Simulation summary

AuY intermetallic (Pm-3m) (with the lattice vectors of MgY) was studied in PET-OMat-S (machine-learned potential) (remark: without LO-TO splitting), where its highest phonon wavenumber at q = 0 (without LO–TO splitting) equals 34 cm⁻¹.

Within PBE, cubic LaH2 (+1% equibiaxial strain in (001), other strain components zero) (remark: without LO-TO splitting) is found to have a highest phonon wavenumber at q = 0 (without LO–TO splitting) of 916 cm⁻¹.

Within PBEsol, B2 MgLa (uniaxial strain ε = -1% along [001]) (remark: without LO-TO splitting) is found to have a highest phonon wavenumber at q = 0 (without LO–TO splitting) of 205 cm⁻¹.

Measurements on GaAs (F-43m) at ambient pressure find a highest zone-centre phonon of 269.1 cm⁻¹ (polycrystal, 295 K, micro-Raman). Within PBEsol, cubic GaAs (3 GPa) (remark: without LO-TO splitting) is found to have a highest phonon wavenumber at q = 0 (without LO–TO splitting) of 281 cm⁻¹.

InAl3P4 (I-42m) was studied in PBEsol (remark: without LO-TO splitting), where its highest phonon wavenumber at q = 0 (without LO–TO splitting) equals 443 cm⁻¹.

In the lab, CdGa2S4 (I-4) at ambient pressure shows a highest zone-centre phonon of 367 cm⁻¹ (infrared reflectivity). Within PET-OMAD-S (machine-learned potential), defect chalcopyrite CdGa2S4 (I-4) (at 3 GPa) (remark: without LO-TO splitting) is found to have a highest phonon wavenumber at q = 0 (without LO–TO splitting) of 379 cm⁻¹.

perovskite KMgH3 was studied in vdW-DF-cx (remark: without LO-TO splitting), where its highest phonon wavenumber at q = 0 (without LO–TO splitting) equals 1177 cm⁻¹.

Experiment gives unstrained C (diamond, Fd-3m) a highest zone-centre phonon of 1332.3 cm⁻¹ (Raman). cubic diamond (C) (+2% biaxial strain parallel to (001)) was studied in PBEsol (remark: without LO-TO splitting), where its highest phonon wavenumber at q = 0 (without LO–TO splitting) equals 1273 cm⁻¹.

When Cu2O (cuprite, Pn-3m) at ambient pressure is measured, the highest zone-centre phonon is 605 cm⁻¹ (single crystal, infrared reflectance with Kramers-Kronig transformation). cuprite Cu2O (15 GPa) was studied in PBEsol (remark: without LO-TO splitting), where its highest phonon wavenumber at q = 0 (without LO–TO splitting) equals 760 cm⁻¹.

In experiments on CsCl (Pm-3m), the highest zone-centre phonon is 101 cm⁻¹ (film, far-infrared transmission). Within PET-OMAD-S (machine-learned potential), α-CsCl (Pm-3m) (remark: without LO-TO splitting) is found to have a highest phonon wavenumber at q = 0 (without LO–TO splitting) of 91 cm⁻¹.

In experiments on unstrained Si (4-layer polytype, P63/mmc), the highest zone-centre phonon is 516 cm⁻¹ (powder, Raman at room temperature). hexagonal diamond Si (P63/mmc) (+1.5% shear strain between [1-100] and [11-20]) was studied in RPBE (remark: without LO-TO splitting), where its highest phonon wavenumber at q = 0 (without LO–TO splitting) equals 496 cm⁻¹.

Experiment gives BN (F-43m) a highest zone-centre phonon of 1055 cm⁻¹ (zinc blende, UV Raman). Within PBEsol, BN (F-43m) (remark: without LO-TO splitting) is found to have a highest phonon wavenumber at q = 0 (without LO–TO splitting) of 1048 cm⁻¹.

Within PET-OMat-S (machine-learned potential), breithauptite (NiSb) (20 GPa) (remark: without LO-TO splitting) is found to have a highest phonon wavenumber at q = 0 (without LO–TO splitting) of 341 cm⁻¹.

Within PET-OMAD-S (machine-learned potential), ordered Cd0.5Zn0.5S0.5Se0.5 (P3m1) (remark: without LO-TO splitting) is found to have a highest phonon wavenumber at q = 0 (without LO–TO splitting) of 275 cm⁻¹.

the scandium yttrium gallium nitride ScYGaN3 (P3m1) was studied in PET-MAD-S 1.6 (machine-learned potential) (remark: without LO-TO splitting), where its highest phonon wavenumber at q = 0 (without LO–TO splitting) equals 665 cm⁻¹.

Within PET-MAD-S 1.6 (machine-learned potential), the titanium molybdenum germanide TiMoGe2 (P4mm) (remark: without LO-TO splitting) is found to have a highest phonon wavenumber at q = 0 (without LO–TO splitting) of 341 cm⁻¹.

Within PBEsol, the calcium palladium oxide Ca2PdO3 (Immm) (remark: without LO-TO splitting) is found to have a highest phonon wavenumber at q = 0 (without LO–TO splitting) of 742 cm⁻¹.

Within PBEsol, ordered Ta0.5Nb0.5Mo (P2/m) (remark: without LO-TO splitting) is found to have a highest phonon wavenumber at q = 0 (without LO–TO splitting) of 242 cm⁻¹.

Within PBEsol, CuAu-ordered GaAs0.5Sb0.5 (remark: without LO-TO splitting) is found to have a highest phonon wavenumber at q = 0 (without LO–TO splitting) of 239 cm⁻¹.

ZnSiN2 (R3m) was studied in PBEsol (remark: without LO-TO splitting), where its highest phonon wavenumber at q = 0 (without LO–TO splitting) equals 1005 cm⁻¹.

Experimentally, unstrained FeS2 (Pnnm) has a highest zone-centre phonon of 455 cm⁻¹ (Raman scattering). Within PBEsol, marcasite FeS2 (Pnnm) (uniaxial strain ε = +3% along [001]) (remark: without LO-TO splitting) is found to have a highest phonon wavenumber at q = 0 (without LO–TO splitting) of 476 cm⁻¹.

Within PET-OMat-S (machine-learned potential), HfVCSi (P4/mmm) (remark: without LO-TO splitting) is found to have a highest phonon wavenumber at q = 0 (without LO–TO splitting) of 504 cm⁻¹.

the magnesium zinc selenide MgZn2Se3 (I-4m2) (with the lattice vectors of MgZn2S3) was studied in PBEsol (remark: without LO-TO splitting), where its highest phonon wavenumber at q = 0 (without LO–TO splitting) equals 389 cm⁻¹.

Within r2SCAN, rock salt ScS (+2% biaxial strain parallel to (111)) (remark: without LO-TO splitting) is found to have a highest phonon wavenumber at q = 0 (without LO–TO splitting) of 304 cm⁻¹.

hcp Ru (P63/mmc) was studied in PET-OMAD-S (machine-learned potential) (remark: without LO-TO splitting), where its highest phonon wavenumber at q = 0 (without LO–TO splitting) equals 254 cm⁻¹.

As measured, unstrained ZnSe (zinc blende, F-43m) has a highest zone-centre phonon of 205 cm⁻¹ (powder, 300 K, Raman scattering). zinc-blende ZnSe (F-43m) (+1.6% biaxial strain in the (001) plane) was studied in PBE (remark: without LO-TO splitting), where its highest phonon wavenumber at q = 0 (without LO–TO splitting) equals 208 cm⁻¹.

As measured, unstrained SnO2 (rutile, P42/mnm) has a highest zone-centre phonon of 776 cm⁻¹ (B2g Raman). Within AM05, rutile SnO2 (P42/mnm) (+1% uniaxial strain along [001]) (remark: without LO-TO splitting) is found to have a highest phonon wavenumber at q = 0 (without LO–TO splitting) of 715 cm⁻¹.

In the lab, unstrained Mg2Sn (antifluorite, Fm-3m) shows a highest zone-centre phonon of 221 cm⁻¹ (ceramic, 300 K, Raman spectroscopy). antifluorite Mg2Sn (Fm-3m) (+1% biaxial strain in the (001) plane) was studied in PBEsol (remark: without LO-TO splitting), where its highest phonon wavenumber at q = 0 (without LO–TO splitting) equals 219 cm⁻¹.

Within PET-MAD-S 1.6 (machine-learned potential), fluorite-type CoSi2 (uniaxial strain ε = -0.75% along [001]) (remark: without LO-TO splitting) is found to have a highest phonon wavenumber at q = 0 (without LO–TO splitting) of 319 cm⁻¹.

TiSi2C3 (I-4m2) (+1% biaxial strain parallel to (001)) was studied in PBEsol (remark: without LO-TO splitting), where its highest phonon wavenumber at q = 0 (without LO–TO splitting) equals 809 cm⁻¹.

Within PBEsol, TaMo2 intermetallic (I4/mmm) (remark: without LO-TO splitting) is found to have a highest phonon wavenumber at q = 0 (without LO–TO splitting) of 275 cm⁻¹.

Within PBE, AlB2-type TaB2 (P6/mmm) (at 9 GPa) (remark: without LO-TO splitting) is found to have a highest phonon wavenumber at q = 0 (without LO–TO splitting) of 826 cm⁻¹.